Simulation summary

3R-CuAlO$_{2}$
functional: PBE+D3
static dielectric constant: 10
measured: static permittivity = 5.5 (single crystal, along c, polarized infrared reflectance)

orthorhombic YAlO$_{3}$ (Pnma)
functional: revPBE+D3
static dielectric constant: 17
measured: static permittivity = 16 (298 K)